Simulation summary

orthorhombic Ni₂GeSi (Pmc2₁) by rev-vdW-DF2 → volume 13.0 Å³/atom
NbTaTe4 (P-6m2) by rev-vdW-DF2 → volume 26.9 Å³/atom
monoclinic ReNbGe₂Si₂ (Cm), +1% (001) biaxial strain by MACE-MPA-0 (machine-learned potential) → volume 14.7 Å³/atom
monoclinic InGa₆AlN₈ (indium gallium aluminum nitride) (Cm) by GGA-PBEsol → volume 11.7 Å³/atom
trigonal GeSi₅ (P3m1) by GGA-PBE → volume 21.0 Å³/atom
bcc Fe by r²SCAN → volume 11.7 Å³/atom; vs experiment: volume 11.78 Å³/atom (diffraction)
hexagonal FeNbSe₄ (iron niobium selenide) (P-6m2), +2.4% (0001) biaxial strain by rev-vdW-DF2 → volume 21.0 Å³/atom
Cr2PI (Pmn21), -1% uniaxial strain along [001] by GGA-PBE → volume 19.8 Å³/atom
TiB (Pnma) by PET-OMat-S (machine-learned potential) → volume 10.7 Å³/atom; vs experiment: volume 10.67 Å³/atom (diffraction)
rhombohedral Ge₂C₃ (R-3m) by r²SCAN → volume 10.9 Å³/atom
BiSb3Te6 (R3m), -1.2% uniaxial strain along [1-100] by PBE+D3 → volume 33.4 Å³/atom
tetragonal Ba₂ZrTiO₆ (barium zirconium titanium oxide) (P4/mmm), -2% (110) biaxial strain by PET-MAD-S 1.6 (machine-learned potential) → volume 13.4 Å³/atom
orthorhombic In₃GaTe₄ (indium gallium telluride) (Cmmm) by r²SCAN → volume 29.1 Å³/atom
orthorhombic MgZn₂O₃ (magnesium zinc oxide) (Imm2), -1.2% axial strain in the [001] direction by rigid-ion Morse (force field) → volume 11.8 Å³/atom
cubic intermetallic Al₃GaBi₄ (P-43m), +1% (001) biaxial strain by GGA-PBE → volume 33.8 Å³/atom
tetragonal CuSn₃O₄ (copper tin oxide) (P4mm), +3% (001) biaxial strain by rev-vdW-DF2 → volume 17.2 Å³/atom